DFT results

r²SCAN run on rhombohedral Y2Ru3Zn (R-3m) finished: site moments (Y) = -0.14 μB, site moments (Ru) = 0.77 μB
r²SCAN run on orthorhombic Y2CoGa (Amm2) finished: site moments (Co) = 1.56 μB
r²SCAN run on Cu2CrTi3S8 (R-3m) finished: site moments (Ti) = 0.19 μB
r²SCAN run on tetragonal MnCuZn6 (P4/mmm) finished: site moments (Mn) = 3.58 μB
r²SCAN run on orthorhombic ZnPt2RhO6 (Cmmm) finished: site moments (Rh) = 0.23 μB
r²SCAN run on hexagonal Sc2Fe3Ir (P63/mmc) finished: site moments (Sc) = -0.53 μB, site moments (Fe) = 2.70 μB, site moments (Ir) = 0.47 μB
r²SCAN run on orthorhombic NiPt (Pmma) finished: site moments (Ni) = 1.00 μB, site moments (Pt) = 0.43 μB [observed: Ni0.5Pt0.5 (alloy, Fm-3m): ordered moment 0.28 μB (for Ni, magnetic diffuse neutron scattering), ordered moment 0.17 μB (for Pt, magnetic diffuse neutron scattering)]
r2SCAN+U run on Na2BaNpCl8 (P2/m) finished: site moments (Np) = 2.87 μB
r2SCAN+U+rVV10 run on triclinic AgCu5Cl12 (P-1) finished: site moments (Ag) = 0.38 μB
r2SCAN+U run on triclinic Cr7TiO12 (P1) finished: site moments (Ti) = -0.62 μB
r2SCAN+U+rVV10 run on monoclinic RbMnBr4 (C2/c) finished: site moments (Mn) = 4.01 μB
r²SCAN run on tetragonal YNbSi (P4/nmm) finished: site moments (Y) = 0.22 μB, site moments (Nb) = 0.05 μB